crystal & symmetry & case & functional & remark & result & experiment \\
\hline
TiSe$_2$ (titanium(IV) selenide) & R3m, no. 160 & - & LDA (VWN) & - & density of states within about 0.2 eV of the Fermi level 0.653 states/eV per atom; mean Fermi velocity 1.801 10⁵ m/s & - \\
NaFeI$_4$ & I-4, no. 82 & - & hybrid DFT (HSE06) & - & energy of formation -0.85 eV per atom & - \\
Cu$_2$ZnBr$_4$ & P-42m, no. 111 & at 4.5 GPa & DFT (r2SCAN) & - & calculated smallest direct gap 1.740 eV & - \\
nine-layer rhombohedral barium ruthenium trioxide & - & [0001] axis strained uniaxially by -0.8% & DFT-PBEsol & without LO-TO splitting & top optical phonon 683 cm⁻¹ & unstrained BaRuO3 (9-layer polytype, R-3m): highest zone-centre phonon = 625 cm⁻¹ (single crystal, 300 K, Raman scattering) \\
ordered Si$_{0.25}$Ge$_{0.75}$S$_2$ & I-42m, no. 121 & - & rVV10 & - & bulk modulus 35 GPa & - \\
Ti$_2$MoZr$_6$N$_3$ & C2/m, no. 12 & - & DFT (r2SCAN) & - & density of states within about 0.4 eV of the Fermi level 0.707 states/eV per atom & - \\
Na3AuO & Pm-3m & - & PBEsol+D3(BJ) & - & volume 17.7 Å³ per atom & - \\
BaSr$_2$Tl$_3$S$_3$Cl$_3$ & Cm, no. 8 & under biaxial strain of -2% in the (001) plane & DFT (r2SCAN) & without LO-TO splitting & top optical phonon 231 cm⁻¹ & - \\
LuClI$_2$ & P2$_1$/m, no. 11 & - & HSE06+D3(BJ) & - & shear modulus (Hill average) 9.40 GPa; Young's modulus (Hill average) 24.26 GPa; highest zone-centre vibration of the computed cell 238.0 cm⁻¹; Poisson's ratio (Hill average) 0.291 & - \\
Ag$_3$Rh & P6$_3$/mmc, no. 194 & - & DFT-PBEsol & - & volume 15.9 Å³ per atom & - \\
CdZn4Te4S & I-4 & - & DFT (LDA) & - & elastic Debye temperature 233.8 K & - \\
Ag$_2$ZnSnS$_4$ (AZTS) & I-4, no. 82 & - & PET-MAD-S 1.6 (machine-learned potential) & - & volume 23.0 Å³ per atom & - \\